When PbTe (Fm-3m) is measured, the volume is 33.73 Å³/atom (diffraction). PBEsol predicts that B1 PbTe has a volume of 33.4 Å³ per atom.
LDA predicts that Hf1 Ni2 [I4/mmm, No. 139] has a theoretical band gap of 0.00 eV.